DFT (r2SCAN) gives NaAuF6 (space group No. 148) a formation energy of -1.63 eV/atom. hybrid DFT (HSE06) predicts that Li5BO4 (space group No. 141) has a theoretical band gap of 6.41 eV. DFT (PBE) predicts that EuRu4B4 (space group No. 86) has a magnetic moment of 0.66 μB/atom. DFT (r2SCAN) gives Co2BeGe2 (space group No. 116) a magnetic moment of 0.00 μB/atom. DFT (r2SCAN) gives K3AuH5 (space group No. 140) a magnetic moment of 0.00 μB/atom. r2SCAN+U fit to orders predicts that NaV2F6 (space group No. 149) has a magnon bandwidth by the fit to orders of 67 meV, a Curie-Weiss temperature by the fit to orders of 112 K and a spin-wave stiffness by the fit to orders of 20 meV Å². DFT (r2SCAN) gives Ga2Ti5N3 (space group No. 166) a volume of 12.2 Å³/atom. DFT (r2SCAN) predicts that Li13Sn5 (space group P-3m1) has a shear modulus of 26 GPa and a Young's modulus of 61 GPa. hybrid DFT (HSE06) gives LiBS2 (space group I-42d) a theoretical least direct gap of 3.33 eV. DFT (r2SCAN) predicts that B2O3 (boron trioxide) (space group No. 7) has a magnetic moment of 0.00 μB/atom. DFT (r2SCAN) gives TiBeP (space group No. 194) a theoretical band gap of 0.00 eV. hybrid DFT (HSE06) gives MnFeSe2 (space group No. 49) a theoretical least direct gap of 2.25 eV. rev-vdW-DF2 gives KSnAs (space group P63mc) a magnetic moment of 0.00 μB/atom. DFT (r2SCAN) predicts that NbSiCl8 (space group C2/m) has an electronic permittivity by r2SCAN of 3.25. r2SCAN+U gives Cr4Ge2O9 (space group R32) a largest atomic moment of 2.42 μB, a magnetisation of 0.00 T and a lead of parallel spins over the best other order of -78 meV per magnetic atom. DFT (r2SCAN) predicts that HfZrN3 (space group C2/m) has a formation energy of -1.54 eV/atom. DFT (r2SCAN) gives TiNiCuIn (space group No. 216) a magnetic moment of 0.00 μB/atom. DFT (r2SCAN) predicts that Cr3ReO7F (space group Amm2) has a density of 6.39 g/cm³, an energy above competing phases of 25 meV/atom and a cohesive energy of 5.49 eV/atom. DFT (r2SCAN) gives Cs3CuOTe (space group P21/m) a volume of 39.1 Å³/atom. DFT (r2SCAN) gives Cs2CuS2 (space group No. 139) (remark: the magnetic order is undecided) a largest atomic moment of 0.30 μB, a magnetisation of 0.06 T, a size of the spin polarisation at Fermi level of 100 % and a lead of parallel spins over the best other order of 0.0 meV per magnetic atom. DFT (r2SCAN) predicts that Ba3Al2Ge3 (space group No. 43) has a theoretical band gap of 0.00 eV. DFT (r2SCAN) predicts that KCaBi (space group No. 216) has a magnetic moment of 0.00 μB/atom. DFT (PBE) predicts that ThUTe2 (space group P4/mmm) has a formation energy of -0.75 eV/atom. r2SCAN linear response gives RuVO2F6 (space group No. 7) (transition: Néel) a Curie-Weiss temperature by linear response of -607 K. DFT (r2SCAN) predicts that Sc2Sb (space group No. 129) has a shear modulus of 47 GPa and a Young's modulus of 117 GPa. r2SCAN+U+rVV10 predicts that Rb2LiWCl6 (space group No. 123) has a theoretical least direct gap of 1.72 eV. hybrid DFT (HSE06) gives CaB2O4 (space group Aea2) a theoretical least direct gap of 7.29 eV. LAK predicts that KZn4P3 (space group No. 166) has a volume of 20.6 Å³/atom. In the lab, KZn4P3 (R-3m) shows a volume of 20.19 Å³/atom (200 K, diffraction). r2SCAN+U fit to orders predicts that NaFeO2 (space group P41212) (transition: Néel) has a mean-field Néel temperature by the fit to orders of 1156 K, a Curie-Weiss temperature by the fit to orders of -1220 K, a magnon bandwidth by the fit to orders of 120 meV and a magnon speed by the fit to orders of 35.6 km/s. hybrid DFT (HSE06) predicts that MnAs (manganese arsenide) (space group No. 225) has a magnetic moment of 2.00 μB/atom. As measured, MnAs (NiAs type, P63/mmc) has a saturation moment per atom of 1.7 μB. hybrid DFT (HSE06) gives NiMnS2 (space group No. 166) a theoretical least direct gap of 2.49 eV and a density of 4.62 g/cm³. r2SCAN+rVV10 gives Cs2Hg3Te4 (space group No. 60) an energy given off on taking up O2 of 3.55 eV per molecule and a mass that the first step takes up as O2 of 3.5 %.